* Mg2Ge5ZnO8 (space group P4mm): rev-vdW-DF2 median energy of the optical transitions 5.045 eV
* triclinic Cd5S2Se2Te (space group P1): DFT-LDA (remark: doubtful: it includes the strain energy of another functional's geometry) energy relative to the C2/m order -0.265 meV/atom
* TiMo6 (space group Fmmm): PET-OMAD-S (machine-learned potential) lowest optical phonon at the zone centre (negative if imaginary) 58.94 cm⁻¹
* orthorhombic In2AlBN4 (space group Amm2): r2SCAN meta-GGA volume 11.5 Å³/atom
* monoclinic Ag2FeSiS4 (space group Pc), all spins aligned parallel: GAM density of states within about 0.4 eV of the Fermi level 0.308 states/eV per atom, spin polarisation near the Fermi level -99.92 %, largest spin moment on one atom 3.291 μB
* tetragonal BaMgCu (space group P4/nmm), (001) biaxial strain, ε = -2%: OFR2 density of states within about 0.2 eV of the Fermi level 0.747 states/eV per atom
* monoclinic Mg2LaNbO6 (space group C2/m): DFT (PBEsol) volume 13.3 Å³/atom
* monoclinic Sc3GaAl4N8 (space group Cm): HSE06 hybrid DFT calculated band gap 4.47 eV
* cubic SrVO3 (space group Pm-3m): r2SCAN+rVV10 density of states within about 0.2 eV of the Fermi level 0.325 states/eV per atom
* tetragonal Eu2STe (space group P4/mmm): HSE06 hybrid DFT largest spin moment on one atom 6.709 μB
* cubic Lu4P3Bi (space group Pm-3m): SOGGA11 longitudinal speed of sound in a polycrystal 4.179 km/s, transverse speed of sound in a polycrystal 2.512 km/s, elastic Debye temperature 285.9 K
* rhombohedral HfTaV2O6 (space group R3): MACE-MPA-0 (machine-learned potential) (remark: not the ground state) shear modulus (Hill average) 51.94 GPa, Young's modulus (Hill average) 142.3 GPa, elastic constant C11 255.6 GPa, elastic constant C12 155.0 GPa, elastic constant C13 156.1 GPa, elastic constant C33 205.1 GPa
* TiGaF6 (space group R-3): DFT (PBEsol) elastic constant C13 26.11 GPa, elastic constant C33 104.6 GPa, elastic constant C44 46.27 GPa, largest spin moment on one atom 0.758 μB, Poisson's ratio (Hill average) 0.107, longitudinal speed of sound in a polycrystal 4.259 km/s
* Sc6In2N (space group Fm-3m): PET-OMat-S (machine-learned potential) bulk modulus 76 GPa
* LaBiFe2O6 (space group Pmn21): HSE06 hybrid DFT largest spin moment on one atom 4.243 μB
* tetragonal Ti3Cu4 (space group I4/mmm): LAK density of states within about 0.2 eV of the Fermi level 0.342 states/eV per atom, spin polarisation near the Fermi level -7.36 %, largest spin moment on one atom 0.387 μB; vs observed: ordered moment = 0.17 μB (single crystal, for Ti, 5 K, single-crystal neutron diffraction)